Simulation summary

formula, symmetry, case, functional, volume [Å³/atom], expt.
AsNaO5Ti, P21/c, -, r2SCAN+rVV10, 11.9, -
Y2Sc3Pd4Si6, Immm, -, DFT-r2SCAN, 17.6, -
Nb4SiTe4, Pbam, -, DFT-r2SCAN, 28.0, -
Gd15YCu16O48, R3, -, DFT-HSE06, 10.8, -
Cu2GeSTe3Zn, Cm, -, DFT-HSE06, 25.1, -
AlCrFe2, Fm-3m, -, DFT-r2SCAN, 12.0, -
calcium ferrite-type Al2MgO4, Pnma, -, DFT-r2SCAN, 8.6, Al2MgO4 (Fd-3m): volume = 9.45 Å³/atom (diffraction)
CeO24Zr11, P1, -, DFT-r2SCAN, 12.0, -
Mg3Pt4Ga, I4/mmm, -, DFT-r2SCAN, 15.2, -
LiLaBi3, Pbcm, -, r2SCAN+rVV10, 29.2, -
Pd20Sb7, R-3, -, r2SCAN+rVV10, 16.4, volume = 16.22 Å³/atom (diffraction)
TaNiGe, Pnma, -, DFT-PBEsol, 13.8, -
KGaSb4, Pnma, -, DFT-r2SCAN, 33.5, -
SrGa(HAsO4)(AsO4)·2H2O, P21, no spin, r2SCAN+rVV10, 12.3, -
Ge2Pd13, P-1, -, DFT-r2SCAN, 14.9, -
MgBe2Te3, Cmc21, -, vdW-DF3-opt2, 25.7, -
MoTe, P63/m, -, r2SCAN+rVV10, 27.2, -
Ca3Pd2Zn2P4, P-3m1, -, DFT-r2SCAN, 19.5, -
β-Zn2V2O7, C2/m, -, DFT-r2SCAN, 12.1, volume = 12.71 Å³/atom (diffraction)
C36Hf12NZr24, P2/m, no spin, DFT-r2SCAN, 12.8, -
sulvanite-type Cu3Se4V, -, -, r2SCAN+rVV10, 21.2, -
KLaS4, P4/nbm, -, r2SCAN+rVV10, 24.8, -
CSe48Si23, C2, -, rev-vdW-DF2, 27.5, -
BiGe2Sr2, P4/mbm, -, DFT-r2SCAN, 28.9, -
As2BaGa2, P21/c, -, DFT-r2SCAN, 26.0, "volume = 25.62 Å³/atom (200 K, diffraction)"
AgC16Ta8Tm7, P-1, no spin, DFT-r2SCAN, 12.7, -
Ag16Si7CS24, P1, -, r2SCANh, 21.2, -
UFe2Al10, Cmcm, -, DFT-r2SCAN, 15.3, -
In2Mg6Sr, P4/mmm, -, DFT-r2SCAN, 25.8, -
HgZn7In8P8S8, P1, -, DFT-HSE06, 23.4, -
F5P, P63/mmc, -, r2SCAN+rVV10, 12.5, -
F6GePb, P21/c, no spin, PBE0, 15.9, -